Formula; Symmetry; System; experimental value; Method; Remark; Result
Bi2OS2; Cmme; Sb substituting for S (4-fold site), 1 in 12; -; LDA; doubtful: it includes the strain energy of another functional's geometry; ΔE_sub 2.05 eV
GeAsSe; C2/m; sheet, 2 layers thick; -; HSE06+D3; -; conduction band minimum below the vacuum level 3.94 eV
TaGa2Al; -; (100) film, about 11 Å thick ({110} on the underlying tetragonal axes), with Sn for the outermost Al; -; N12; -; electronic density of states near the Fermi level (within about 0.2 eV) 0.422 states/eV per atom
Ta2AlC MAX phase; P6_3/mmc; Ni(Al) center, 1 of 8 replaced; -; PBEsol+DMFT; -; "largest lasting magnetic moment of any d shell in the paramagnetic regime 0.187 μ_B; max. instantaneous d moment 1.073 μ_B"
MgS; I-43m; -; MgS (Fm-3m): bulk modulus 78.9 GPa (powder, high-pressure equation of state); r2SCAN; -; compression modulus 45 GPa
ordered CdAl1.5In0.5O4; R-3m; -; -; PBEsol; -; "average ε∞ 4.163; directionally averaged long-wavelength refractive index 2.040"
TaSeS; Cm; -; TaSeS (phase not stated): band gap 0 eV (a metal, no gap); HSE06+D3(BJ); -; theoretical band-gap energy 0.00 eV
YPdAuZn5; C2/m; -; -; PET-MAD-S 1.6 (machine-learned potential); doubtful: the cell and its end members may not have kept one structure; formation energy referenced to the Immm phases of YAu2Zn5 and YPd2Zn5 3.780 meV atom⁻¹
Zr5Si3N; P6_3/mcm; Sb(Si) center, 1 of 12 replaced; -; PET-MAD-S 1.6 (machine-learned potential); -; ΔE_sub 0.45 eV
La2YScO6; R3; Sr(La) center (site 2 of 2), 1 of 6 replaced; -; PBEsol+U; -; "total spin moment ms of the cell 0.957 μ_B; maximum site-projected spin moment 0.152 μ_B"
Pd3Ni3Ge2Si; P31m; Ge(Ni)^{×} center, 27-atom cell, chemical potentials of the pure elements; -; PBEsol; -; energy of formation 2.50 eV
CuAsO2; P-1; sheet, 2 layers thick; -; r2SCAN+D3(BJ); -; energy of cleavage 0.44 J m⁻²
YRu2GeSi; -; (100) film, ≈8 Å thick, Ru → Fe substitution at the outermost Ru sites; -; r2SCAN; -; "electronic density of states near the Fermi level (within about 0.2 eV) 0.471 states/eV per atom; spin polarization near the Fermi level -6.91 %; maximum site-projected spin moment 2.773 μ_B"
Ag3Sn (0001); P6_3/mmc; 4.7 Å thick film; -; r2SCAN; doubtful: the k-mesh, or the interpolation on it, may be too coarse; electronic density of states near the Fermi level (within about 0.2 eV) 0.439 states/eV per atom
AuCu; Pm-3m; -; AuCu (P4/mmm): volume 14.39 Å³/atom (diffraction); EAM (force field); -; V/N 14.5 Å³ per atom
La3CoGaS7; P6_3; V(S)^{×} center (site 3 of 3), 24-atom supercell; -; PBEsol+DMFT; -; "largest lasting magnetic moment of any d shell in the paramagnetic regime 1.540 μ_B; max. instantaneous d moment 1.773 μ_B"
Sc2RhGa3; P6_3/mmc; -; -; r2SCAN+rVV10; -; formation enthalpy -0.84 eV/atom
monoclinic InTaO4; -; Si(O) center (next to 1 In and 2 Ta), 1 of 16 replaced; -; DD-RSH-CAM; -; theoretical energy gap between occupied and unoccupied states 2.829 eV
SnPt2Se6; P-31m; -; -; LDA; doubtful: it includes the strain energy of another functional's geometry; formation enthalpy -0.38 eV/atom
TaV2MoO6; P1; F(O) center (site 2 of 2), 1 of 18 replaced; -; r2SCAN; doubtful; "a-axis lattice constant 5.151 Å; unit cell dimension b 5.045 Å; length of lattice vector c 5.737 Å; average distance from the dopant site to its 4 nearest neighbors 2.208 Å; volume change per atom 0.446 %"
Zn7S4Se3; R3m; -; -; PBEsol; -; formation enthalpy -0.75 eV/atom
MgPd7Sb2As2; C2/m; P(As) center, 1 of 8 replaced; -; r2SCAN; -; ΔE_sub -0.26 eV
ordered In4.5Ga0.5Sn; Pmmm; -; -; mBEEF; doubtful: the k-mesh, or the interpolation on it, may be too coarse; electronic density of states near the Fermi level (within about 0.4 eV) 0.371 states/eV per atom
Pb3TiSn2O9; P3m1; -; -; MS1; -; "theoretical largest spacing between adjacent energy levels near the Fermi level 3.001 eV; theoretical energy gap between occupied and unoccupied states 3.001 eV"